Volume, by material and method

Tb(OH)2Cl (P21/m). Calculations give 11.92 Å³/atom with r2SCAN and 11.54 Å³/atom with r2SCAN+rVV10. Experiment gives 11.88 Å³/atom (140 K, diffraction).

C8H20Cl2CoN4O4 (P-1). Calculations give 9.58 Å³/atom with r2SCAN+rVV10. Experiment gives 10.23 Å³/atom (150 K, diffraction).

C10H8O2 (P-1). Calculations give 8.55 Å³/atom with r2SCAN+rVV10. Experiment gives 9.95 Å³/atom (296 K, diffraction) and 10.25 Å³/atom (298 K, diffraction).

NaDyNiWO6 (P21). Calculations give 11.3 Å³/atom with r2SCAN+U. Measurements give 11.36 Å³/atom (300 K, diffraction).

Ag(AsF6)F (Pnma). Calculations give 14.14 Å³/atom with r2SCAN+rVV10 and 14.64 Å³/atom with r2SCAN. Experiment gives 14.52 Å³/atom (diffraction) and 14.36 Å³/atom (diffraction).

C52H46O4 (P-1). Calculations give 9.093 Å³/atom with rVV10, 8.433 Å³/atom with LDA and 9.242 Å³/atom with HSE06+D3. In the lab it is 9.51 Å³/atom (100 K, diffraction).

Er4Si2O7S3 (I41/amd). Calculations give 14.08 Å³/atom with r2SCAN. In the lab it is 14.22 Å³/atom (diffraction).

AgPd(IO3)3 (P-1). Calculations give 16.7 Å³/atom with PBE0, 15.76 Å³/atom with r2SCAN, 15.27 Å³/atom with optB86b-vdW, 15.56 Å³/atom with optB88-vdW and 15.03 Å³/atom with r2SCAN+rVV10. Measurements give 15.61 Å³/atom (173 K, diffraction).

Cs4Zn3F10 (Cmce). Calculations give 18.27 Å³/atom with r2SCAN. Experiment gives 18.35 Å³/atom (293 K, diffraction).

Tl2HgGeTe4 (I-42m). Calculations give 30.2 Å³/atom with PBEsol, 32.87 Å³/atom with r2SCAN, 31.56 Å³/atom with r2SCAN+rVV10, 30.21 Å³/atom with PET-OMAD-S (machine-learned potential) and 32.92 Å³/atom with HSE06. In the lab it is 30.85 Å³/atom (175 K, diffraction).

BaAu2In2 (Pnma). Calculations give 26.25 Å³/atom with r2SCAN. Experiment gives 25.51 Å³/atom (293 K, diffraction).

C7H5Br2O2Re (P21/m). Calculations give 13.43 Å³/atom with r2SCAN+rVV10. Experiment gives 14.30 Å³/atom (296 K, diffraction).

SrCu4As2 (R-3m). Calculations give 17.21 Å³/atom with HSE06, 16.34 Å³/atom with TM, 16.83 Å³/atom with r2SCAN, 15.79 Å³/atom with LDA and 17.28 Å³/atom with PBE. In the lab it is 17.08 Å³/atom (diffraction).

NH4AlBP2O8(OH) (P21/c). Calculations give 9.34 Å³/atom with r2SCAN. Measurements give 9.30 Å³/atom (295 K, diffraction).

Sr5Cd3 (I4/mcm). Calculations give 39.44 Å³/atom with r2SCAN and 39.93 Å³/atom with r2SCANh. Measurements give 39.42 Å³/atom (diffraction).

rhombohedral BiI3. Calculations give 49.77 Å³/atom with PBE0, 40.42 Å³/atom with LDA, 51.81 Å³/atom with PBE, 49.67 Å³/atom with HSE06 and 46.44 Å³/atom with r2SCAN. Measurements give 42.23 Å³/atom (diffraction).